Within r²SCAN, the (110) facet of ZrTaSb [I4/mmm, #139] (terminated by Ta over ZrSb) is found to have a work function Φ of 4.02 eV.
The (100) facet of Al3TiN4 [Pm-3m, #221] (terminated by AlTiN2 over Al2N2) was studied in r²SCAN, where its work function Φ equals 1.78 eV.
Within r²SCAN, the (11-20) facet of Li(O2)4 [R-3m, #166] (terminated by 4 O over LiO4) is found to have a work function Φ of 4.94 eV.
The (010) facet of Ti2MoC2 [C2/m, #12] (terminated by Ti2MoC2 over Ti2MoC2) was studied in r²SCAN, where its work function Φ equals 3.94 eV.
The (001) facet of TaMnIrPt [Pmmm, #47] (terminated by MnPt over TaIr) was studied in r²SCAN, where its work function Φ equals 4.60 eV.
The (110) facet of palladium diantimonide [Pa-3, #205] (terminated by a half layer of Sb over PdSb) was studied in r²SCAN, where its work function Φ equals 4.48 eV.
Within r²SCAN, the (100) facet of Ca3YV4O12 [Pm, #6] (terminated by 2 O over O, CaYV2, O, 2 O, 2 O and O) is found to have a work function Φ of 3.54 eV.
Within r²SCAN, the (100) surface of CoSi2 [Cmce] (ending in 2 Si over Co) is found to have a work function Φ of 4.64 eV. When CoSi2 (Fm-3m) is measured, the work function is 4.77 eV (photoemission in ultrahigh vacuum).
Within r²SCAN, the (100) facet of Sc5Ag4In [P4/mmm, #123] (terminated by Ag4In over 5 Sc) is found to have a work function Φ of 4.15 eV.
The (011) facet of RuSbAs [Pmn21, #31] (terminated by As over As and Ru) was studied in r²SCAN, where its work function Φ equals 4.64 eV.
The (001) facet of Hf2MnCo [P4/mmm, #123] (terminated by Co over Hf) was studied in r²SCAN, where its work function Φ equals 4.37 eV.
The (001) facet of TaNb2Mn3 [P4/mmm, #123] (terminated by Mn over Nb, Mn and Ta) was studied in r²SCAN, where its work function Φ equals 3.85 eV.
Within r²SCAN, the (10-10) facet of RbAu5 [P6/mmm, #191] (terminated by a half layer of RbAu over Au) is found to have a work function Φ of 3.02 eV.
The (001) facet of Ba2SrRuO6 [I4/m, #87] (terminated by O over 2 Ba) was studied in r²SCAN, where its work function Φ equals 3.64 eV.
The (100) surface of thiospinel CuTi2S4 [Fd-3m] (ending in Ti2S4 over Cu) was studied in r²SCAN, where its work function Φ equals 5.11 eV.
The (310) facet of Sr4Bi3 [I-43d, #220] (terminated by a half layer of Sr over SrBi2) was studied in r2SCAN+rVV10, where its work function Φ equals 3.76 eV.
Within r²SCAN, the (-212) facet of Ge7Si25 [P1, #1] (terminated by Ge5Si11 over Ge2Si14) is found to have a work function Φ of 4.93 eV.
Within r²SCAN, the (110) facet of Ca5As4P4 [C2/m, #12] (terminated by P over As) is found to have a work function Φ of 4.03 eV.
Within r2SCAN+rVV10, the (10-11) surface of La8Ge3Se5 [R-3m] (ending in 2 Se (out of GeSe3) over 4 La) is found to have a work function Φ of 3.90 eV.
Within r²SCAN, the (100) facet of C15b YMgNi4 (terminated by Mg over 2 Ni) is found to have a work function Φ of 3.76 eV.
The (100) surface of V3Cr2Ga [P4/mmm] (ending in 3 V over Cr2Ga) was studied in r²SCAN, where its work function Φ equals 3.68 eV.
Within r²SCAN, the (001) facet of YCuP2 [P4/nmm, #129] (terminated by a half layer of P over Y) is found to have a work function Φ of 5.27 eV.
The (001) facet of La3NiPd [C2/m, #12] (terminated by La over La and Pd) was studied in r²SCAN, where its work function Φ equals 2.86 eV.
The (101) facet of kesterite copper zinc tin selenide [I-4, #82] (terminated by a half layer of Cu over Se and Zn) was studied in r²SCAN, where its work function Φ equals 4.01 eV.